crystal, symmetry, system, theory, remark, theoretical E_gap [eV], experimental value
trigonal ordered ZnS₀.₅Se₀.₅, "P3m1, No. 156", (0001) plane strained biaxially by +0.5%, DFT-HSE06, -, 2.68, -
orthorhombic Ca₂ThS₄, "Cmmm, No. 65", "-4.5% strain along [001], no Poisson relaxation", DFT-HSE06, -, 3.19, -
orthorhombic ordered Hf₀.₅Ti₀.₅Mo₃, "Cmmm, No. 65", -, DFT-HSE06, -, 0.00, -
SiGe, P3m1, +4.5% biaxial strain in the (0001) plane, DFT-HSE06, -, 0.31, "Si0.5Ge0.5 (alloy, amorphous): optical gap = 1.45 eV (film, hydrogenated a-Si,Ge:H, about 50 at.% Ge, glow discharge, Tauc plot)"
orthorhombic NiCN₂, "Cmcm, No. 63", -, DFT-HSE06, -, 3.44, -
orthorhombic Pt₄AgTiCu₄, "Pmmm, No. 47", -, TM, -, 0.00, -
Ruddlesden-Popper Sr2TiO4, I4/mmm, +3.6% shear strain between [110] and [001], DD-r²SCANH, -, 4.29, "unstrained Sr2TiO4 (I4/mmm): band gap = 3.5 eV (powder, UV-Vis against BaSO4)"
orthorhombic ordered In₀.₅Ga₀.₅As₀.₇₅Sb₀.₂₅, "Cmm2, No. 35", -, DFT-HSE06, -, 0.30, -
tetragonal MgBi₂O₆, "P4₂/mnm, No. 136", (001) plane strained biaxially by -1%, DFT-r2SCAN, doubtful: the gap is so narrow that the bands may be crossed or inverted, 0.13, "MgBi2O6 (P42/mnm): optical gap = 1.8 eV (at an unstated temperature, on a degenerate n-type polycrystal)"
Ba2Sr2P2O, I4/mmm, +2% biaxial strain in the (001) plane, mTASK, -, 2.18, -
cubic Cs₃TeO₄Cl, "P4̄3m, No. 215", -, DFT-HSE06, -, 4.94, -
monoclinic ordered Ga₀.₅Al₀.₅BN₂, "Cm, No. 8", -, DFT-HSE06, -, 5.26, -